AuNiRu₄ in P4/mmm by GAM -> volume 14 Å³/atom
CdGeN2 in I-42d by WC -> volume 13 Å³/atom
PtAg3 in Pm-3m, +2% uniaxial strain along [111] by AM05 -> volume 16 Å³/atom
chalcopyrite AgGaTe₂ by HSE06 -> volume 31 Å³/atom [lab value: volume 29.51 Å³/atom (diffraction)]
AuAg2In in I4/mmm by optB86b-vdW -> volume 18 Å³/atom
Ir₂NbTiY in I4̄m2 by PET-OMat-S (machine-learned potential) -> volume 20 Å³/atom
ordered Y₂In₁.₅Ga₀.₅Se in Pm by HSE06 -> volume 25 Å³/atom
HfMoS₈Sn₂ in C2/m by TM -> volume 22 Å³/atom
ordered AgAuSe₀.₂₅S₀.₇₅ in Cm by PET-OMat-S+D3(BJ) (machine-learned potential) -> volume 22 Å³/atom
MgO₇Sn₂Zn₄ in R3m by r²SCAN -> volume 13 Å³/atom
AlAsCdSe in R3m by SCAN -> volume 25 Å³/atom
Ge₃S₂Se₂Sn₃Te₂ in Cm by optB86b-vdW -> volume 26 Å³/atom